First-principles data

r2SCAN run on ZnSr2SeO6 (#225) finished: atomic volume = 12 Å3/atom
PBEsol run on CuBS2 (#122), uniaxial strain ∥ [110]: +0.5% finished: atomic volume = 14 Å3/atom
PET-OMat-S (machine-learned potential) run on CaAuLi (Imm2), at 6 GPa finished: atomic volume = 20 Å3/atom
HSE06 run on intermetallic Zr2CoNi (#11), +1% biaxial strain parallel to (001) finished: atomic volume = 16 Å3/atom
rVV10 run on Mo2WS2Se4 (#8) finished: atomic volume = 20 Å3/atom
PET-OMAD-S (machine-learned potential) run on PbSr4TeSe4 (#87) finished: atomic volume = 31 Å3/atom
HSE06 run on Y4N2BrCl5 (#8) finished: atomic volume = 25 Å3/atom
r2SCAN run on barium hafnium zirconium oxide (Ba2HfZrO6) (#225) finished: atomic volume = 15 Å3/atom
LDA run on CdC2N2Se2 (#15) finished: atomic volume = 18 Å3/atom
optB86b-vdW run on intermetallic Zr2RuIn (#123) finished: atomic volume = 20 Å3/atom
r2SCAN+SOC run on rubidium potassium tungsten sulfide (Rb2KWS4) (#121) finished: atomic volume = 31 Å3/atom
HSE12s run on tantalum titanium germanide (TaTiGe) (#139) finished: atomic volume = 16 Å3/atom
r2SCAN+SOC run on intermetallic LaIn2 (#227) finished: atomic volume = 27 Å3/atom
HSE06 run on CuLiSi4P6 (#8) finished: atomic volume = 18 Å3/atom
SCAN run on ordered ZnS0.5Te0.5 (#156) finished: atomic volume = 24 Å3/atom
PET-OMat-S+D3(BJ) (machine-learned potential) run on zinc lead phosphide (ZnPbP2) (#122) finished: atomic volume = 24 Å3/atom
rev-vdW-DF2 run on SrGa2Se2Te2 (Cccm) finished: atomic volume = 31 Å3/atom
SevenNet-0 (machine-learned potential) run on ordered Si0.5Sn0.25Ge0.25 (#9), uniaxial strain ∥ [001]: +2% finished: atomic volume = 25 Å3/atom
rVV10 run on Ta2W2S7Se (#156) finished: atomic volume = 20 Å3/atom
HSE06 run on Ti2O3 (C2/m) (remark: doubtful: it relaxed to a cell whose proportions differ from the given one's by over 8%) finished: atomic volume = 11 Å3/atom; vs measured: Ti2O3 (R-3c): volume = 10.44 Å³/atom (diffraction)
r2SCAN+D3(BJ) run on Na3TeF (#221), -0.8% biaxial strain parallel to (001) finished: atomic volume = 20 Å3/atom
PBEsol run on intermetallic TiMo2Cr (#123) finished: atomic volume = 14 Å3/atom
SevenNet-0 (machine-learned potential) run on Na3HF2 (#71), uniaxial strain ∥ [001]: -1.6% finished: atomic volume = 13 Å3/atom
PBEsol run on YInSc2Te2 (P4mm), +0.8% biaxial strain in the (001) plane finished: atomic volume = 26 Å3/atom
r2SCAN run on calcium bismuth oxide (CaBiO3) (#146), at 10 gigapascals finished: atomic volume = 14 Å3/atom
r2SCAN+rVV10+SOC run on intermetallic WAl2 (#63), at 6 gigapascals finished: atomic volume = 14 Å3/atom
rev-vdW-DF2 run on Nb2WTaC4 (Cm) finished: atomic volume = 11 Å3/atom
r2SCAN run on cesium copper bismuth chloride (CsCu2BiCl6) (#148), uniaxial strain ∥ [0001]: -1% finished: atomic volume = 33 Å3/atom
HSE06 run on InLiSeS (#24) finished: atomic volume = 24 Å3/atom
r2SCAN run on Cu2LaGeSi (#107) finished: atomic volume = 18 Å3/atom
optB88-vdW run on calcium gallium nitride (CaGaN) (#129) finished: atomic volume = 16 Å3/atom; vs measured: volume = 16.05 Å³/atom (diffraction)
PET-OMAD-S+D3(BJ) (machine-learned potential) run on aluminium vanadate (#63) finished: atomic volume = 11 Å3/atom